First-principles data

With AM05, we obtain for PdNiAs in P-62m (+3.6% uniaxial strain along [11-20]) an electronic density of states near the Fermi level (within about 0.2 eV) of 0.645 states/eV per atom, an E(ε) − E(0) of 5.071 meV atom⁻¹ and an axial stress under uniaxial loading (tensile positive) of 3.377 GPa.
With PBE+D3(BJ), we obtain for NbSeTe in P-3m1 a ρ of 7.087 g cm⁻³, an average nearest-neighbour interatomic distance of 2.657 Å, an a of 3.532 Å, a c-axis length of 12.99 Å and a mean bond length between the Nb site and its 6 nearest neighbours of 2.693 Å.
With PBEsol, we obtain for Sn2NaAs2 in R-3m, No. 166 (+2.4% uniaxial strain along [1-100]) a c-axis length of 27.43 Å, a ρ of 5.318 g cm⁻³, an average nearest-neighbour interatomic distance of 2.763 Å, a shortest bond length from Na to its first coordination sphere of 3.072 Å, a longest Na–neighbour distance in the first coordination sphere of 3.101 Å and an avg. transverse strain εT of -0.690 %. When unstrained Sn2NaAs2 (trigonal layered, SnAs bilayers, R-3m) is measured, a = 4.004, c = 27.594 Å (hexagonal setting, powder XRD).
With PBEsol, we obtain for Y2LuLaO6 in I-42m, No. 121 a mean atomic volume of 14 Å3/atom.
With HSE06@PBE, we obtain for ZrAl2PbO6 in R32, No. 155 a calculated Eg^dir of 4.279 eV.
Calculations on Al2Ga3InN6 in Cm, No. 8 with PBE yield a calculated electronic band gap of 2.0 eV.
Calculations on Ag2LiNaSe2 in P4mm, No. 99 with PET-OMat-S (machine-learned potential) (remark: without LO-TO splitting) yield a maximum zone-center phonon frequency (no LO-TO splitting) of 197 1/cm.
Calculations on Al3Ti3C5 in P63/mmc, No. 194 with PBEsol yield an electronic density of states near the Fermi level (within about 0.4 eV) of 0.133 states/eV per atom.
With LDA, we obtain for hexagonal zinc sulphide (+3% uniaxial strain along [1-100], other dimensions held) an electron band mass of 0.17 mₑ. In the lab, unstrained ZnS (P63mc) shows an electron mass of 0.28 m_e (experimental value quoted from Madelung's 1992 compilation).
With RPBE, we obtain for Sc2O3 in R-3c a mean atomic volume of 12 Å3/atom. In experiments on Sc2O3 (Ia-3), the volume is 11.80 Å³/atom (diffraction).
With r2SCAN, we obtain for titanium dioxide in P42/nmc, No. 137 (on the lattice of ZrO2) a calculated electronic band gap of 2.1 eV. When TiO2 (TiO2(B)) is measured, the band gap is 3.0 eV (n-type).
With PBEsol, we obtain for Al3NP2 in P3m1 a lowest ω_opt(Γ) (< 0 if imaginary) of 86.70 1/cm.
With r2SCAN, we obtain for BiAg2O3 in Pc, No. 7 (+2.25% shear strain between [100] and [010]) a hole eff. mass (directional harmonic avg.) of 1.215 mₑ, an E(ε) − E(0) of 0.478 meV atom⁻¹ and a shear component of the stress tensor of 0.441 GPa.
Calculations on δ3-molybdenum mononitride (+1% uniaxial strain along [0001]) with MACE-MPA-0 (machine-learned potential) (remark: doubtful) yield an E(ε) − E(0) of 1.988 meV atom⁻¹ and an axial stress under uniaxial loading (tensile positive) of 6.692 GPa.
Calculations on Al4Sb3As in P3m1, No. 156 with PBEsol (remark: doubtful: it includes the strain energy of another functional's geometry) yield an E_form of -0.1 eV atom⁻¹.
With r2SCAN, we obtain for manganese sesquioxide in R-3c, No. 167 (spins ferromagnetic) a calculated electronic band gap of 0.0 eV. Experiment gives Mn2O3 (ζ, perovskite, P-1) a band gap of 0.45 eV (direct).
With vdW-DF-cx, we obtain for CuCo in Cmmm, No. 65 (at 10 GPa) a magnetic moment per atom of 0.8 μB per atom.
Calculations on Ni6PtCo in Pmm2, No. 25 with LDA yield a magnetic moment per atom of 0.7 μB per atom.
With SevenNet-l3i5 (machine-learned potential), we obtain for LuScAl2O6 in P3m1, No. 156 a compression modulus of 84 GPa.
Calculations on a 2D slab of HgCaCl4 with PBE yield an ionization energy of 7.8 eV.
Calculations on Cd3ZnS4 in P-43m, No. 215 with HSE06 yield a calculated Eg^dir of 2.290 eV.
With PBEsol, we obtain for BeZnS2 in R3m (remark: doubtful) a birefringence (ne − no) of 0.035.
Calculations on Ag2O3 in Fdd2 with PBEsol yield an a of 10.44 Å, a lattice parameter b of 12.82 Å, a c-axis length of 3.684 Å, a ρ of 7.105 g cm⁻³, an average nearest-neighbour interatomic distance of 1.978 Å and a shortest bond length from Ag to its first coordination sphere of 1.956 Å. As measured, it has a = 10.49, b = 12.869, c = 3.664 Å (diffraction, on the paper's own axes) and a density of 7.084 g/cm³.
With PET-OMat-S (machine-learned potential), we obtain for iron trigallide in P42/mnm, No. 136 a mean atomic volume of 16 Å3/atom. In the lab, it shows a volume of 16.12 Å³/atom (diffraction).